Calculated properties

When TaGaPtTe₅ (P-3) is calculated with r2SCAN+rVV10, the volume is 28 Å³ per atom.
We ran r2SCAN+rVV10 on HfGaSbO₆ (P2₁/c) and found that its volume is 11 Å³ per atom.
We ran DFT-r2SCAN on GeW2O6 (P21/c) and found that its volume is 14 Å³ per atom.
When MnTi₆Hf₂B₁₈ (R-3m) is calculated with DFT-r2SCAN, the volume is 9 Å³ per atom.
As measured, AlPO4 (P3221) has a volume of 12.88 Å³/atom (298 K, diffraction). When AlPO4 (I-4) is calculated with r2SCAN+rVV10, the volume is 18 Å³ per atom.
We ran DFT-r2SCAN on Ga₂Si (P2/c) and found that its volume is 20 Å³ per atom.
When MnCs₂H₉ (P6₃/mmc) is calculated with DFT-r2SCAN, the volume is 13 Å³ per atom.
When Sc₄Cu₄O₉ (P2₁/m) is calculated with r2SCAN+U, the volume is 12 Å³ per atom.
We ran r2SCAN+rVV10 on Sc₂BiO₅ (Immm) and found that its volume is 14 Å³ per atom.
We ran DFT-r2SCAN on Ti₃GaN₄ (P3m1) (spin-paired calculation) and found that its volume is 10 Å³ per atom.
We ran DFT-r2SCAN on ScKCs₂F₆ (Fm-3m) and found that its volume is 19 Å³ per atom.
We ran DFT-r2SCAN on GeIrO3 (P-1) and found that its volume is 10 Å³ per atom.